DFT results

With PBEsol+D3(BJ), we obtain for ScAcTeO₆ (P312, trigonal) (under uniaxial strain of -2% in the [0001] direction) a lowest optical-branch frequency at the BZ center (negative for an imaginary mode) of 70.64 cm⁻¹. When AlN (F-43m) is measured, the smallest direct gap is 5.93 eV (film, spectroscopic ellipsometry). Calculations on AlN (Fm-3m) (-0.5% biaxial strain in the (111) plane) with LDA yield a calculated minimum direct energy gap of 5.982 eV. Calculations on In2Al5As6Sb (R3m) with HISS yield a calculated minimum direct energy gap of 0.646 eV. Calculations on Sn₈Cu₂CoIn (I4/mmm, tetragonal) with MACE-MPA-0 (machine-learned potential) (remark: without LO-TO splitting) yield a highest Γ-point phonon frequency of 138 cm⁻¹. With r²SCAN, we obtain for Ti₃Zr₃Ge₂As (P6̄2m, hexagonal) (under biaxial strain of -1% in the (0001) plane) (remark: without LO-TO splitting) a highest Γ-point phonon frequency of 322 cm⁻¹. Calculations on TiCu2Al (Fm-3m) (+3% uniaxial strain along [110], other dimensions held) with HISS yield a N(E) within ~0.2 eV of E_F of 0.335 states/eV per atom, an avg. Fermi velocity v_F of 6.531 10⁵ m/s, a total energy per atom referenced to zero strain of 9.355 meV/atom and a uniaxial stress (+ tensile, − compressive) of 7.149 GPa. Calculations on PtTi₂HfS₈ (C2/m, monoclinic) with PBEsol yield a formation enthalpy of -1.11 eV per atom. With LDA, we obtain for Al₅P₃Se₃ (Pmm2, orthorhombic) (remark: doubtful) an average electron effective mass of 0.37 m_e. Calculations on CuRu₄Ta₃ (Pmmm, orthorhombic) with HSE06 yield a calculated band-gap energy of 0.00 eV. With LDA, we obtain for CsLi3Br4 (Pm-3m) a bulk modulus B of 22 GPa. Calculations on InHgSbSe (R3m, rhombohedral) with PET-OMAD-S (machine-learned potential) (remark: without LO-TO splitting) yield a highest Γ-point phonon frequency of 191 cm⁻¹. With MACE-MPA-0 (machine-learned potential), we obtain for SrMgCu2 (R-3m) a stiffness matrix element C44 of 14.63 GPa, a Poisson's ratio ν_H in the Hill approximation of 0.284, an aggregate compressional wave velocity V_P of 3.715 km/s, a polycrystalline transverse sound velocity of 2.041 km/s and a Debye temperature from elastic constants of 235.8 K.